Computed values

Compound & Symmetry & Case & Functional & Remark & Result & observed \\
\hline
MgZnO2 & P3m1 & - & revPBE & - & volume 12.7 Å³ per atom & - \\
B2AsSb & R3m & - & PET-OMat-S (machine-learned potential) & - & volume 16.2 Å³ per atom & - \\
cubic Laves phase SrPd$_2$ & Fd-3m, No. 227 & - & GGA-PBE & - & density of states within about 0.2 eV of the Fermi level 0.461 states/eV per atom & - \\
half-Heusler titanium nickel stannide & - & - & GGA-PBEsol & without LO-TO splitting & highest zone-center phonon frequency 254 cm⁻¹ & highest zone-centre phonon 255 cm⁻¹ (Raman spectroscopy) \\
ordered Hf$_{0.5}$Zr$_{0.5}$NbN$_2$ & P-6m2, No. 187 & - & GGA-PBEsol & - & density of states within about 0.2 eV of the Fermi level 0.372 states/eV per atom; shear modulus (Hill average) 171.1 GPa; Young's modulus (Hill average) 431.7 GPa; elastic constant C11 546.9 GPa; elastic constant C12 188.9 GPa; elastic constant C13 161.8 GPa & - \\
HfSiC$_2$ & P3m1, No. 156 & - & optB88-vdW & - & volume 13.5 Å³ per atom & - \\
ordered ZnS$_{0.5}$Se$_{0.5}$ & P-4m2, No. 115 & under biaxial strain of -3% in the (001) plane & PET-OMAD-S+D3(BJ) (machine-learned potential) & - & energy relative to the unstrained cell 9.964 meV/atom; mean in-plane stress, positive in tension -2.730 GPa & - \\
ordered Mg$_{0.75}$Zn$_{0.25}$F$_2$ & Immm, No. 71 & - & GGA-PBEsol & - & formation energy -3.25 eV per atom & - \\
IrRhCu$_2$ & P3m1, No. 156 & - & r²SCAN & - & volume 13.0 Å³ per atom & - \\
HfMoN & P3m1, No. 156 & - & r²SCAN & - & bulk modulus 237 GPa & - \\
CsCl-type HfOs & - & - & GGA-PBEsol & - & formation energy -0.70 eV per atom & formation enthalpy -93.4 kJ/mol \\
ZnAl2Se4 & Fd-3m & - & revPBE & - & volume 22.3 Å³ per atom & ZnAl2Se4 (I-4): volume 23.58 Å³/atom (diffraction) \\
AlB2-type zirconium boride & - & under biaxial strain of -1.6% in the (11-20) plane & GGA-PBE & - & volume 10.0 Å³ per atom & unstrained ZrB2 (P6/mmm): volume 10.18 Å³/atom (diffraction) \\
AgNiAl3 & P3m1 & - & EAM (force field) & - & lowest optical phonon at the zone centre (negative if imaginary) 81.71 cm⁻¹ & - \\
rock-salt ZrN & Fm-3m & - & r²SCAN & without LO-TO splitting & highest zone-center phonon frequency 488 cm⁻¹ & - \\
hcp lutecium & - & under biaxial strain of +2% in the (0001) plane & MACE-MPA-0 (machine-learned potential) & - & lowest optical phonon at the zone centre (negative if imaginary) 54.37 cm⁻¹ & - \\
HfTaC$_2$ & P4/mmm, No. 123 & (1,1) superlattice & GGA-PBEsol & doubtful & resistivity at 300 K 14.9 μΩ cm & - \\
TiW$_2$Al & P4/mmm, No. 123 & - & GGA-PBEsol & - & resistivity at 300 K 17.6 μΩ cm & - \\
L10 titanium monoaluminide & - & at a pressure of 4 GPa & r²SCAN & - & calculated band gap 0.00 eV & TiAl (phase not stated) at ambient pressure: band gap 0 eV (metallic, no gap) \\
VZrC$_2$ & P-6m2, No. 187 & at the lattice parameters of VTaC$_2$ & AM05 & - & density of states within about 0.2 eV of the Fermi level 0.299 states/eV per atom; mean Fermi velocity 4.580 10⁵ m/s & - \\
ZrPtGe & F-43m, No. 216 & under biaxial strain of -2% in the (111) plane & SCAN & - & calculated smallest direct gap 2.013 eV & - \\
rock-salt RbF & Fm-3m & - & SCAN & - & bulk modulus 32 GPa & bulk modulus 26.68 GPa (rocksalt, 298 K, isothermal, from compiled elastic constants) \\
hexagonal close-packed titanium & - & - & GGA-PBEsol & without LO-TO splitting & highest zone-center phonon frequency 192 cm⁻¹ & - \\
TiIn$_2$ & P4/mmm, No. 123 & - & r²SCAN & - & net magnetic moment 0.27 μB per atom & - \\
rock salt scandium monophosphide & Fm-3m, No. 225 & - & GGA-PBEsol & - & bulk modulus 105 GPa & - \\
zinc-blende CdTe & F-43m & - & PBE0 & - & calculated band gap 2.14 eV & band gap 1.5 eV (sphalerite, at Γ) \\
AlB$_2$N$_2$P & I-4m2, No. 119 & - & r²SCAN & - & mean electron effective mass 0.35 electron masses & - \\
CsLaS2 & R-3m & - & LDA & - & mean electron effective mass 0.53 electron masses & - \\
α-Sn & Fd-3m & +0.8% biaxial strain in the (110) plane & GFN1-xTB (tight binding) & - & volume 34.7 Å³ per atom & unstrained Sn (Fd-3m): volume 34.19 Å³/atom (diffraction) \\
Pt (platinum) & - & - & revTPSS & doubtful & density of states within about 0.4 eV of the Fermi level 1.482 states/eV per atom & - \\
WMo$_2$Pt & P4/mmm, No. 123 & - & r²SCAN & - & formation energy -0.05 eV per atom & - \\
HfPtSi & F-43m & - & LDA & - & static dielectric constant 19.0 & - \\